Simulation summary

We ran GGA-PBEsol on TaSiC2 (P6_3mc, hexagonal) and found that its lattice parameter a is 3.190 Å, its unit-cell parameter c is 11.05 Å, its mass per unit volume is 7.948 g cm⁻³, its nearest-neighbor distance averaged over all atoms is 1.956 Å and its minimum distance between any two atoms is 1.924 Å.

We ran GGA-PBEsol on WNbSi4(001) (I4_1/amd, tetragonal) (4.0 Å thin film) and found that its E_surf is 2.46 J/m^2.

We ran GGA-PBEsol on HfMoN2 (P-6m2, hexagonal) (remark: without LO-TO splitting) and found that its highest optical phonon frequency at Γ is 611 cm-1.

We ran PET-OMat-S (machine-learned potential) on δ-Al3Ni2 (P-3m1) and found that its volume is 13.8 Å³/atom.

When LuS(10-10) (P6_3/mmc, hexagonal) (9.4 Å thin film) is calculated with BLYP, the electronic DOS g(EF) is 0.640 states/eV per atom.

When Ge substituting for Sb in InAlSb2 (P-4m2, tetragonal) (1 of 16 replaced) is calculated with GGA-PBE (remark: doubtful: it includes the strain energy of another functional's geometry), the substitution energy is 0.71 eV.

When Cd2Zn3S5(11-20) (R3m, rhombohedral) (7.9 Å thin film) is calculated with GGA-PBE, the E_surf is 0.30 J/m^2.

When Br substituting for Se in a sheet of SnSe2 (4.17% Br substitution) is calculated with GGA-PBE, the vacuum work function is 5.29 eV.

When Zr2Co2BiSb (P-4m2) is calculated with r²SCAN (remark: doubtful: it includes the strain energy of another functional's geometry), the E_mix (ref. ZrCoBi and ZrCoSb, both F-43m) is 3.385 meV per atom.

We ran revPBE on Sb substituting for Si (site 3 of 4) in SiO2 (P1, triclinic) (1 of 8 replaced) and found that its M_tot per cell is 1 μB and its largest on-site spin moment is 0.364 μB.

We ran GGA-PBE on alpha-Fe(001) (12.7 Å thin film) and found that its nearest-neighbor distance averaged over all atoms is 2.455 Å, its slab thickness between the outermost nuclei is 11.40 Å and its minimum distance between any two atoms is 2.446 Å.

We ran GGA-PBE on Pt6SiGe2 (P-6, hexagonal) and found that its volume is 15.6 Å³/atom.

When 2H beta-GaSe is calculated with PBE+D3(BJ), the volume is 24.5 Å³/atom. In the lab, GaSe (P63/mmc) shows a volume of 24.24 Å³/atom (diffraction).

We ran PET-OMAD-S (machine-learned potential) on Li4Ag2PbBi (R3m, rhombohedral) and found that its C44 is 15.07 GPa, its ν_VRH is 0.345, its vL (polycrystal) is 2.938 km/s, its shear sound speed (polycrystalline) is 1.429 km/s and its θD from elastic constants is 180.5 K.

When Si5C3 (P3m1, trigonal) is calculated with MEAM (force field), the volume is 12.6 Å³/atom.

When Ni3In2Sb2 (Cm) is calculated with GGA-PBE, the volume is 18.4 Å³/atom.